Calculations on titanium(IV) oxide-B with LDA yield a conduction-band effective mass of 1.91 m0. When TiO2 (anatase, I41/amd) is measured, the electron mass is 1 m_e (approximate).

With SOGGA, we obtain for Sc3CdIr4Rh4Al4 in P-43m an enthalpy of formation of -0.86 eV atom⁻¹.

Calculations on orthorhombic NbRu2CoAl2 in No. 51 with MS-B86bl yield a density of states within about 0.4 eV of the Fermi energy of 0.304 states/eV per atom, a spin polarization around the Fermi energy of 7.21 % and a max. atomic spin moment ms of 0.244 μB.

With r²SCAN, we obtain for tetragonal CeRu2As2 in No. 139 a net magnetic moment μ of 0.12 Bohr magnetons per atom. Measurements on it find a saturation moment per atom of 0.234 μB (powder, in a saturating field, along c, 2 K, high-field magnetisation along the easy axis).

With HSE, we obtain for tetragonal FrMnBi in No. 129 (fixed FrMnSb cell) a calculated energy band gap of 1.00 eV.

Calculations on tetragonal YHg2Ga2 in No. 139 with r²SCAN yield a crystal density of 9.611 g cm⁻³, an average nearest-neighbor distance ⟨dNN⟩ of 2.812 angstrom, a lattice parameter along the a axis of 4.255 angstrom, a c-axis lattice parameter of 12.01 angstrom and an avg. NN distance at the Hg site (5 neighbors) of 2.695 angstrom.

Calculations on tetragonal In2CrO6 in No. 121 with HSE yield a calculated energy band gap of 3.08 eV.

With LDA+U, we obtain for trigonal Na2ZrF6 (sodium hexafluorozirconate(IV)) in No. 162 a calculated energy band gap of 6.96 eV.

With MACE-MPA-0 (machine-learned potential), we obtain for trigonal SrIr2O6 in No. 162 (uniaxial strain ε = +0.75% along [0001]) an energy difference ΔE with respect to the unstrained lattice of 0.155 meV atom⁻¹ and a uniaxial stress σ (positive in tension) of 0.449 GPa.

With GGA-PBEsol, we obtain for tetragonal TaPt2Ni in No. 139 (uniaxial strain ε = +1% along [001]) a density of states within about 0.2 eV of the Fermi energy of 0.412 states/eV per atom, a mean Fermi speed of 4.979 10⁵ m/s, an energy difference ΔE with respect to the unstrained lattice of 1.176 meV atom⁻¹ and a uniaxial stress σ (positive in tension) of 2.698 GPa.

Calculations on tetragonal Ti8MgPdZn2 in No. 139 with r²SCAN yield a density of states within about 0.4 eV of the Fermi energy of 0.802 states/eV per atom.

Calculations on rhombohedral LiFeO3 in No. 148 with GGA-PBEsol yield a net magnetic moment μ of 0.00 Bohr magnetons per atom.